## CuO (P42/mmc), +1.2% uniaxial strain along [001]
LAK results
density of electronic states g(E) within roughly 0.2 eV on either side of the Fermi level: 0.548 states/eV per atom
average Fermi velocity: 2.985 10⁵ m/s
elastic strain energy: 1.191 meV atom⁻¹
uniaxial tensile stress (negative in compression): 2.899 GPa

## MnP-type NiSi (No. 62), under an applied pressure of 1.5 GPa
GGA-PBEsol results
lattice parameter a: 5.102 Å
unit cell dimension b: 3.348 Å
c lattice constant: 5.484 Å
D_calc: 6.152 g/cm^3
mean NN distance: 2.261 Å
smallest first-neighbour distance of nickel: 2.261 Å
expt.: NiSi (B31 (MnP type), Pnma) at ambient pressure: density 5.86 g/cm³; NiSi (Pnma): a = 5.15, b = 3.35, c = 5.6 Å (powder, X-ray diffraction, on the paper's own axes)

## Ti3V2N5 (Immm), -1.5% uniaxial strain along [100]
GGA-PBEsol results
theoretical energy gap: 0.00 eV

## SnZnSe2 (No. 99)
rev-vdW-DF2 results
lowest zone-center optical phonon frequency (negative if imaginary): 41.82 cm⁻¹